Calculated properties

r2SCAN+SOC run on In₂RuLi in Fm3̄m finished: mean atomic volume = 16.9 Å³/atom; vs lab value: volume 16.69 Å³/atom (diffraction)
DFT-r2SCAN run on Cd₂GeS₄ in I4̄2m finished: mean atomic volume = 25.4 Å³/atom
HISS+SOC run on CsCP in R3m finished: mean atomic volume = 41.5 Å³/atom
DFT (LDA) run on CNH₆F in R3m, ε_biax = +1% in the (0001) plane finished: mean atomic volume = 7.6 Å³/atom